DFT (LDA) run on TiP-type zirconium monoarsenide(11-20) surface, 9.5 Å slab (remark: doubtful: it includes the strain energy of another functional's geometry) finished: surface energy per unit area = 1.76 J/m2
DFT-r2SCAN run on TiAl3-type Pt3V(100) surface, 7.7 Å slab (remark: doubtful) finished: WF = 5.05 eV
PET-OMat-S (machine-learned potential) run on ordered Ta0.25Nb0.75P [Pmm2] finished: E_form = -0.98 eV/atom
DFT-r2SCAN run on ordered Ta0.5Nb0.5Ru [P4/mmm] finished: lowest zone-centre optic mode frequency (negative when imaginary) = 110.1 cm-1
HSEsol run on O5S3W4 [Cm], nanosheet, 1-layer finished: computed E_g = 2.04 eV
DFT-PBEsol run on CGe4Si2Sn3(100) surface [Imm2], 4.0 Å slab finished: EA = 4.23 eV
DFT-PBEsol run on AlN4ScY2 [I4/mmm] (remark: doubtful) finished: electron effective mass m* = 0.22 m₀
DFT-PBEsol run on B3AlP4 [P-4m2], Se substituting for P (next to 4 B), 6.25% Se finished: a = 3.343 Å, unit cell dimension c = 9.778 Å, mean dopant–neighbour distance over the 4 closest atoms = 2.136 Å, atomic volume change ΔΩ/Ω_0 = 1.041 %
DFT-r2SCAN run on Si2Sn [P3m1], V_Sn⁰ (site 1 of 4), supercell size: 36 atoms finished: density of electronic states g(E) within roughly 0.4 eV on either side of the Fermi level = 0.202 states/eV per atom
PBE+D3(BJ) run on monoclinic indium monoselenide, nanosheet, 2-layer-thick film finished: EA = 4.00 eV [lab value: InSe (layered, R3m): electron affinity 4.45 eV (few layers)]
DFT-PBEsol run on AlCdGaS4 [I-4] finished: static k value = 8.9
WC run on ordered FeS0.5Te0.5 [P2_1/m] (remark: doubtful) finished: magnetic moment per atom = 0.23 μB/atom
PBE0 run on lithium arsenide (Li3As) [P6_3/mmc] finished: computed E_g = 1.88 eV
MS2 run on GeSi2 [P3m1], As_Si (next to 3 Ge and 1 Si), site fraction 1/16 (remark: doubtful) finished: net μ_spin per cell = 0.310 Bohr magnetons, maximum spin magnetic moment on a single atom = 0.016 Bohr magnetons
DFT-PBE run on MgZnO2 [R3m], Ni substituting for Zn, 1 in 7 finished: net μ_spin per cell = 1.999 Bohr magnetons, maximum spin magnetic moment on a single atom = 1.551 Bohr magnetons
DFT-PBE run on KAlF4, (100) film, about 7 Å thick (on the ordered crystal's own axes), with H for the outermost F finished: vertical distance between the top and bottom atoms = 6.785 Å, shortest interatomic distance between a substituted site and the remainder of the film = 1.581 Å
DFT (LDA) run on indium monotelluride (InTe) [P6_3/mmc], nanosheet, 1-layer finished: ionization energy = 5.32 eV
rSCAN run on Ge4TiV(110) surface [F222], 8.6 Å slab (remark: doubtful: it includes the strain energy of another functional's geometry) finished: surface energy per unit area = 1.47 J/m2
DFT-r2SCAN run on Laves phase Bi2Cs (remark: doubtful) finished: density of electronic states g(E) within roughly 0.4 eV on either side of the Fermi level = 0.331 states/eV per atom
r2SCAN+rVV10 run on AlB4GaN6 [P3m1], Si_B (site 3 of 4), 6.25% Si-doped finished: computed largest eigenvalue gap in the neighborhood of the Fermi level = 1.579 eV, computed electronic gap between occupied and empty levels = 0.680 eV
PET-OMat-S (machine-learned potential) run on HfSSe2Sn2Te3, nanosheet finished: E_mix (reference: HfSn2SSe5 and HfSn2STe5 sheets of the same type) = 27.65 meV/atom
DFT-PBEsol run on O6SnSr2Ti [I4/m], Ti_Sr⁰, relative to the pure elements, supercell of 30 atoms (remark: doubtful: it includes the strain energy of another functional's geometry) finished: E_f = 1.65 eV
DFT-r2SCAN run on CNNaO(11-20) surface [R3m], 6.9 Å slab finished: EA = 1.31 eV
DFT-PBEsol run on hexagonal ditantalum nitride(10-10) surface [P-31m], 4.6 Å slab finished: surface energy per unit area = 3.02 J/m2
DFT-PBEsol run on titanium dioxide (TiO2) [Pnma], (001) surface plane, 18.0 Å slab finished: EA = 3.96 eV [lab value: TiO2 (rutile, P42/mnm): electron affinity 4 eV]
AM05 run on As2BeGe [Cm] finished: density of electronic states g(E) within roughly 0.4 eV on either side of the Fermi level = 0.067 states/eV per atom
GLLB-SC run on Ge2SeSnTe2 [P3m1] finished: electron effective mass m* = 0.36 m₀
DFT-PBEsol run on europium selenide (EuSe) [Fm-3m] finished: volume = 26.5 Å³ per atom [lab value: volume 29.66 Å³/atom (diffraction)]
rev-vdW-DF2 run on γ-NOTa(001) surface, 6.4 Å slab finished: ionization energy = 6.25 eV
PBE+D3(BJ) run on hcp Mg [P63/mmc], (10-10) surface, 11.0 Å film (remark: doubtful: it includes the strain energy of another functional's geometry) finished: surface energy per unit area = 0.82 J/m2 [lab value: Mg (P63/mmc): mean surface energy 0.79 J/m²]
SevenNet-0 (machine-learned potential) run on S2SeZn3 [R3], Cu_Zn (site 4 of 4), site fraction 1/12 finished: substitution energy E_sub = 1.20 eV
DFT (LDA) run on ScAl3C3 [P63/mmc], Sn substituting for Al (4-fold site), 1 in 24 finished: computed largest eigenvalue gap in the neighborhood of the Fermi level = 0.328 eV, computed electronic gap between occupied and empty levels = 0.000 eV